First-principles data

When the (11-20) surface plane of ordered Sc0.5Al0.5N [P3m1] (8.3 Å thick layer) is calculated with WC, the computed minimum direct band gap is 2.377 eV.

When the (11-20) surface plane of ordered AlAs0.5P0.5 [P3m1] (5.9 Å thick layer) is calculated with HSE06@PBE, the computed minimum direct band gap is 1.861 eV.

We ran DFT (LDA) on an isolated sheet of CuAlI4 [C2/m] (number of layers: 3) and found that its computed minimum direct band gap is 0.711 eV.

We ran PBE0@PBE on the (010) surface plane of ordered GeS0.2Se0.2Te0.6 [Cm] (8.2 Å thick layer) and found that its computed minimum direct band gap is 1.987 eV.

When the (11-20) surface plane of MgO2 [R-3m] (7.9 Å thick layer) is calculated with HSE06@PBE, the computed minimum direct band gap is 4.242 eV. Experimentally, MgO2 (Pa-3) has an optical gap of 4.41 eV (nanostructure, UV-Vis absorption).

We ran DFT-PBE on the (001) surface plane of ordered TiSn0.5Ge0.5O4 [Immm] (9.8 Å thick layer) and found that its computed minimum direct band gap is 1.261 eV.

We ran DFT (LDA) on the (001) surface plane of B1 YN (9.7 Å thick layer) and found that its computed minimum direct band gap is 0.189 eV. Experiment gives bulk YN (Fm-3m) a smallest direct gap of 1.45 eV (powder, optical absorption edge).

When the (100) surface plane of Ga2AlP3 [I-4m2] (5.8 Å thick layer) is calculated with GLLB-SC, the computed minimum direct band gap is 1.571 eV.

We ran PW91 on the (100) surface plane of In2GaAs3 [I-4m2] (4.2 Å thick layer) and found that its computed minimum direct band gap is 1.141 eV.

We ran HSE06@PBE on an isolated sheet of litharge (PbO) (1 monolayer) and found that its computed minimum direct band gap is 3.630 eV. In the lab, bulk PbO (P4/nmm) shows a smallest direct gap of 2.84 eV (300 K, optical absorption).

We ran DFT (LDA) on the (11-20) surface plane of ordered Mg0.5Zn0.5O [R-3m] (7.6 Å thick layer) and found that its computed minimum direct band gap is 0.863 eV. When Mg0.5Zn0.5O (alloy, P63mc) is measured, the band gap is 4.5 eV (film).

When the (100) surface plane of ordered PbS0.8Se0.2 [Immm] (8.6 Å thick layer) is calculated with DFT-PBE (remark: doubtful), the computed minimum direct band gap is 1.270 eV.

When the (11-20) surface plane of ordered In0.6Ga0.2Al0.2Sb [R3m] (9.0 Å thick layer) is calculated with DFT-PBE, the computed minimum direct band gap is 0.908 eV.

We ran HSE06@PBE on the (10-10) surface plane of InGaS3 [R32] (5.5 Å thick layer) and found that its computed minimum direct band gap is 3.028 eV. In the lab, bulk InGaS3 (P61) shows a band gap of 2.73 eV (imaging spectroscopic ellipsometry).

We ran DFT-HSE06 on an isolated sheet of ordered AlTe0.5Se0.5 [R3m] (1 monolayer) and found that its computed minimum direct band gap is 2.776 eV.

We ran HSE06@PBE on the (100) surface of LiGaSSe [Pmn21] (9.7 Å film) and found that its computed minimum direct band gap is 3.120 eV.

We ran PBE0@PBE on the (11-20) surface plane of AlHfN2F [P-6m2] (6.6 Å thick layer) and found that its computed minimum direct band gap is 1.929 eV.

We ran DFT-HSE06 on the (001) surface plane of galena (PbS) (14.6 Å thick layer) and found that its computed minimum direct band gap is 1.131 eV. In the lab, bulk PbS (rocksalt, Fm-3m) shows a smallest direct gap of 0.41 eV (300 K, direct).

When the (100) surface of In5P4As [I-4m2] (6.4 Å film) is calculated with DFT (LDA), the computed minimum direct band gap is 0.955 eV.

When an isolated sheet of orpiment (As2S3) [P21/c] (1 monolayer) is calculated with r2SCAN+D3(BJ), the computed minimum direct band gap is 2.743 eV. As measured, bulk As2S3 (phase not stated) has a smallest direct gap of 2.9 eV (single crystal, 10 K, strong direct-transition edge, optical absorption).

We ran DFT-r2SCAN on the (11-20) surface plane of ordered In0.5Ga0.5P0.5Sb0.5 [P3m1] (4.2 Å thick layer) and found that its computed minimum direct band gap is 1.678 eV.

When the (110) surface plane of ordered Hf0.5Zr0.5O2 [I41/a] (5.3 Å thick layer) is calculated with HSE06@PBE, the computed minimum direct band gap is 4.703 eV.

We ran DFT-HSE06 on the (001) surface plane of SrCaSi [Pnma] (9.1 Å thick layer) and found that its computed minimum direct band gap is 0.590 eV.

When the (100) surface of MgTaNbO6 [P-421m] (4.7 Å film) is calculated with HSE06@PBE, the computed minimum direct band gap is 5.109 eV.

We ran DFT-HSE06 on the (001) surface plane of clinoenstatite-type MgGeO3 (10.2 Å thick layer) and found that its computed minimum direct band gap is 4.235 eV. In the lab, bulk MgGeO3 (Pbca) shows an optical gap of 5.68 eV (polycrystal, 295 K, diffuse reflectance).

We ran DFT-r2SCAN on the (100) surface of TiGeO4 [Pmn21] (8.7 Å film) and found that its computed minimum direct band gap is 2.665 eV.

When PdSeO3 [P21/m] is calculated with HSE06@PBE, the computed minimum direct band gap is 2.916 eV.

When the (100) surface of Sc4InN5 [C2/m] (18.4 Å film) is calculated with HSE06+D3(BJ), the computed minimum direct band gap is 1.114 eV.

When the (100) surface plane of ZrSiO4 [I-4m2] (7.4 Å thick layer) is calculated with HSE06@PBE, the computed minimum direct band gap is 5.349 eV.

When a (11-20) film of LiInS2 (about 8 Å thick (on the ordered crystal's own axes), with O for the outermost S) is calculated with HSE06@PBE, the computed minimum direct band gap is 3.417 eV.

We ran rev-vdW-DF2 on an isolated sheet of MgSn3O4 [I4mm] (1 monolayer) and found that its computed minimum direct band gap is 2.504 eV.

We ran PBE0@PBE on wurtzite ZnS and found that its computed minimum direct band gap is 4.210 eV. Experiment gives it a band gap of 3.91 eV (2H, 2 K, gap at Gamma).